GaAl(BO3)2 [P2/c] by r²SCAN -> density 4.32 g/cm³, energy above competing phases 4 meV/atom, cohesive energy 6.23 eV/atom
(321) Sc4Cu3Ag surface [Im-3m] by r²SCAN -> surface energy 1.45 J/m2
BiHf4Zr3O16 [P1] by HSE06 -> calculated band gap with spin-orbit coupling 1.61 eV
Mn2Sc3AlO8 [P213], (100) surface by r2SCAN+U -> ionization energy 4.21 eV
NaCa4Ag2Te6 [R-3m] by r²SCAN -> energy of formation -1.28 eV/atom
Gd3BiO6 [R-3m] by HSE06 -> calculated band gap 1.25 eV
Sr3MgCdSb2Te2 [R3m] by r2SCAN+rVV10 -> energy of formation -1.34 eV/atom
diarsenic pentasulfide (As2S5) [Fdd2] by r2SCAN+rVV10 -> hole mass in the lightest direction 0.91 mₑ, hole mass in the heaviest direction 6.35 mₑ, distance from the holes' edge to the other spin's 0.00 eV, holes' distance to the next band at their edge 0.16 eV
Mn2Co3Ge [Cmmm] by r²SCAN -> calculated band gap 0.00 eV
RbCaAl3Si5O16 [P-1] by HSE06 -> calculated band gap 6.30 eV
TiNi2Pt [Cmcm], neutral V_Ni defect, Ni-rich conditions by r²SCAN -> defect formation energy 1.63 eV
Pd6Te [R-3m] by r²SCAN -> volume 15.9 Å³/atom
yttrium oxytelluride (Y2O2Te) [P-3m1] by G0W0@r2SCAN (with r2SCAN's spin-orbit coupling added) -> calculated least direct gap by G0W0 with spin-orbit coupling 1.82 eV, calculated excess of the least direct gap over the band gap by G0W0 with spin-orbit coupling 0.10 eV
MnNi8Zn3N3 [P4/mmm] by r²SCAN -> net moment 0.00 μB/atom
ditantalum pentoxide (Ta2O5) [Pm-3m] by HSE06 -> net moment 0.00 μB/atom
HfZr2P [P42/n], (001) surface by r²SCAN -> surface energy 1.90 J/m2
Hg10GeTcTe4S8 [P1] by r2SCAN+rVV10 -> shear modulus 11 GPa, Young's modulus 31 GPa
arsenic anhydride (As2O5) [P2_1/c] by r2SCAN+rVV10 -> volume 11.1 Å³/atom; vs experimental value: As2O5 (P212121): volume = 12.07 Å³/atom (diffraction)
Ba3SnS [Pnma] by r2SCAN+rVV10 -> shear modulus 14 GPa, Young's modulus 36 GPa
defect spinel Zn2Ti3O8 by r²SCAN (remark: with most of the surface rearranged) -> mean surface energy of the equilibrium shape 0.76 J/m², share of the equilibrium shape on its main form of face 99 %, flatness of the equilibrium shape 1, elongation of the equilibrium shape 1, sphericity of the equilibrium shape 0.91, formation energy of a 5 nm particle -2.751 eV per atom
Ta4Nb2PdTe [Cmcm] by PBEsol -> net moment 0.00 μB/atom
CsLa2AgSe4 [Cmcm] by r²SCAN -> volume 31.8 Å³/atom
V2Si2O8(OH)2·H2O [P-1] by r2SCAN+U+rVV10 -> volume 11.5 Å³/atom
(103) ZrGa2 surface [Imma], slab: large by BEEF-vdW, on RPBE's structures -> adsorption energy of H by BEEF-vdW -0.32 eV
LiCaLaTeO6 [Pc] by r²SCAN -> energy of formation -2.55 eV/atom
brownmillerite Sr2MnAlO5 by SCAN -> volume 12.9 Å³/atom
LaCu3 [Cmcm] by r2SCAN+rVV10 -> net moment 0.00 μB/atom
In2Ga8As9P [P1] by HSE06 -> calculated least direct gap 1.33 eV
In2Bi [P63/mmc], (0001) surface by r2SCAN+rVV10 -> work function 4.09 eV
TaNb2O6 [P21/c] by r²SCAN -> largest atomic moment 0.19 μB, magnetisation 0.00 T, lead of parallel spins over the best other order -3 meV per magnetic atom
Zr5N6 [C2/m] by r²SCAN -> shear modulus 147 GPa, Young's modulus 360 GPa
Mg6GeSe8 [Fm-3m] by r²SCAN -> energy of formation -1.19 eV/atom